Simulation summary

## (Mg, Hf)-codoped w-AlN with Mg on 16.7% and Hf on 16.7% of cation sites, (0001) film, equibiaxial strain +2%, one SQS realization, cell contents Al32Mg8Hf8N48
DFT-LDA results
remark: not checked against measurements
a lattice parameter: 3.283 Å
unit-cell dimension along the c axis: 4.851 Å

## polar o-Hf0.5Zr0.5O2 co-doped on the cation sublattice with In (12.5%) and Nb (12.5%), zero stress, one Hf12Zr12In4Nb4O64 special quasirandom structure (SQS)
GGA-PBEsol results
remark: not checked against measurements
a lattice parameter: 5.251 Å
cell length b: 5.022 Å
unit-cell dimension along the c axis: 5.060 Å

## rutile-phase TiO2 containing 3 Ga and 3 Ta in place of Ti atoms per 8 formula units, Imm2, one SQS realization at zero stress, a ≤ b in the ideal rutile setting
GGA-PBEsol results
remark: not checked against measurements; its symmetry isn't settled
unit cell parameter a: 4.641 Å
unit-cell dimension b: 4.641 Å
length of lattice vector c: 3.004 Å
volume per f.u.: 32.35 Å^3
maximum lattice angle deviation from 90°: 0.5 deg

## polar o-HfO2 co-doped on the cation sublattice with Lu (3.12%) and Ta (3.12%), zero stress, one Hf30LuTaO64 special quasirandom structure (SQS)
r²SCAN results
remark: not checked against measurements
a lattice parameter: 5.250 Å
cell length b: 5.032 Å
unit-cell dimension along the c axis: 5.062 Å

## Pca2₁ Hf0.5Zr0.5O2 with 3.12% Ca on cation sites, compensated by vacancies on 1.56% of O sites, (001) film, equibiaxial strain +1%, one SQS realization, cell contents Zr16Hf15CaO63
r²SCAN results
remark: not checked against measurements
a lattice parameter: 5.322 Å
cell length b: 5.106 Å
unit-cell dimension along the c axis: 5.068 Å

## (Mg, Si)-codoped w-Al0.67Sc0.33N with Mg on 8.33% and Si on 8.33% of cation sites, zero stress, one Al24Sc16Si4Mg4N48 special quasirandom structure (SQS)
r2SCAN+rVV10 results
remark: not checked against measurements
a lattice parameter: 3.270 Å
unit-cell dimension along the c axis: 4.997 Å

## polar orthorhombic (Pca21) ZrO2 with Ga on 3.12% of the cation sites and F on 1.56% of the anion sites, stress-free, one quasi-random Zr31GaO63F cell
GGA-PBEsol results
remark: not checked against measurements
a lattice parameter: 5.260 Å
cell length b: 5.047 Å
unit-cell dimension along the c axis: 5.068 Å

## perovskite-type CaHfO3, Pnma phase, (001) film biaxially strained by 0%, pseudocubic setting with a ≤ b
r2SCAN+rVV10 results
remark: not checked against measurements; functionals give different space groups
unit cell parameter a: 3.976 Å
unit-cell dimension b: 3.976 Å
length of lattice vector c: 3.980 Å
volume per f.u.: 62.89 Å^3
average cation–anion–cation bond angle between linked octahedra: 146.1 deg
maximum lattice angle deviation from 90°: 1.9 deg

## rock salt ScBi
RPBE results
remark: without dispersion, so weakly bound layers or chains may lie too far apart
unit-cell parameter a: 6.095 Å
observed: a = 5.95 Å (NaCl type)

## wurtzite Al0.67Sc0.33N with La on 8.33% of the cation sites, (0001) film at -1% biaxial strain, one quasi-random Al28Sc16La4N48 cell
r2SCAN+rVV10 results
remark: not checked against measurements
a lattice parameter: 3.296 Å
unit-cell dimension along the c axis: 5.155 Å

## layered hexagonal (held flat) GaN with La on 16.7% of the cation sites, clamped to the wurtzite phase's (0001) plane at +2% biaxial strain, one quasi-random Ga40La8N48 cell
DFT-LDA results
remark: not checked against measurements
a lattice parameter: 3.351 Å
unit-cell dimension along the c axis: 5.127 Å

## planar-constrained hexagonal h-AlN with 8.33% of the cations replaced by B, lattice-matched in plane to wurtzite (0001), biaxially strained by -1%, one SQS supercell (Al44B4N48)
DFT-LDA results
remark: not checked against measurements
a lattice parameter: 3.015 Å
unit-cell dimension along the c axis: 4.581 Å

## body-centered cubic Li
GGA-PBEsol results
unit-cell parameter a: 3.4337 Å
observed: a = 3.46 Å

## CrB-type ZrSi
GGA-PBEsol results
unit-cell parameter a: 3.7316 Å
unit cell dimension b: 9.8795 Å
length of lattice vector c: 3.7416 Å
observed: a = 3.752, b = 9.9, c = 3.749 Å (powder, Debye-Scherrer X-ray diffraction, on the paper's own axes)

## Sr-Ga compound SrGa2 (space group P6/mmm, hexagonal)
r²SCAN results
unit-cell parameter a: 4.313 Å
length of lattice vector c: 4.782 Å
observed: a = 4.344, c = 4.732 Å (AlB2 type)

## lutetium-doped zinc blende AlN, 33.3 at.% on the cation sublattice, zero stress, one Al32Lu16N48 special quasirandom structure (SQS)
DFT-LDA results
remark: not checked against measurements
a lattice parameter: 4.569 Å